First-principles data

KLaRu₂O₆ (Amm2) was studied in DFT-PBEsol (remark: without LO-TO splitting), where its highest-frequency Γ mode without LO–TO splitting equals 786 1/cm. TiVSi4 (Amm2) was studied in DFT-PBEsol, where its cell volume per atom equals 13.5 A^3/atom. Within DFT-PBEsol, MnP-type nickel monosilicide (Pnma) (sheared by +4.5% between the [010] and [100] axes) is found to have a density of states N(E) averaged over approximately E_F ± 0.2 eV of 0.265 states/eV per atom, an energy relative to the unstrained structure of 10.54 meV per atom and a shear stress σ_s of 6.317 GPa. Within DFT-PBE, PtNiAlAs (Pmn2₁) (-0.75% (001) biaxial strain) is found to have a maximum first-shell bond length around arsenic of 2.857 angstrom and a relative change in the (001) interplanar spacing of 1.040 %. Within GFN1-xTB (tight binding), W3MoSSe7 (P3m1) (-1% biaxial strain in the (0001) plane) (remark: doubtful: it relaxed to a cell whose proportions differ from the given one's by over 8%) is found to have a cell volume per atom of 18.5 A^3/atom. Within DFT-PBE, Cs₂SnBrClI₄ (I4mm) (+1.5% (001) biaxial strain) is found to have a calculated minimum direct energy gap of 0.564 eV. copper(I) sulfide (Pn3̄m) was studied in DFT-PBE (remark: doubtful), where its G_H equals 2.41 GPa, its Young's modulus (Voigt–Reuss–Hill average) equals 7.16 GPa, its elastic constant C11 equals 70.05 GPa, its elastic constant C12 equals 65.32 GPa, its elastic constant C44 equals 2.45 GPa and its Poisson's ratio (Hill) equals 0.482. WSTe (P-6m2) was studied in DFT (LDA) (remark: doubtful: the gap is so narrow that the bands may be crossed or inverted), where its calculated minimum direct energy gap equals 0.193 eV. TiMoS₂Se₂ (P3m1) was studied in rVV10, where its cell volume per atom equals 20.5 A^3/atom. Sr4Ti3O10 (I4/mmm) (+0.8% uniaxial strain along [100]) was studied in DFT-PBEsol, where its cell volume per atom equals 12.6 A^3/atom. La₄O₃Se₃ (P2/m) was studied in MACE-MPA-0 (machine-learned potential), where its cell volume per atom equals 23.2 A^3/atom. Mg₂PCl (P3m1) was studied in PET-MAD-S 1.6 (machine-learned potential), where its ΔH_f equals -1.27 eV per atom. Within DFT-PBE, Ge₂WO₅ (C2/m) is found to have a calculated energy band gap of 2.72 eV. Within DFT-PBEsol, ordered Ge₀.₉Si₀.₁ (I4̄m2) (sheared by +2.25% between the [100] and [001] axes) (remark: without LO-TO splitting) is found to have a highest-frequency Γ mode without LO–TO splitting of 387 1/cm. Within r2SCAN+D3(BJ), 24R-silicon carbide is found to have a calculated minimum direct energy gap of 3.249 eV. In experiments on SiC (3C, F-43m), the smallest direct gap is 6.0 eV (298 K). Within DFT-r2SCAN, cubic hafnium oxide is found to have a cell volume per atom of 10.6 A^3/atom. As measured, it has a volume of 11.15 Å³/atom (diffraction).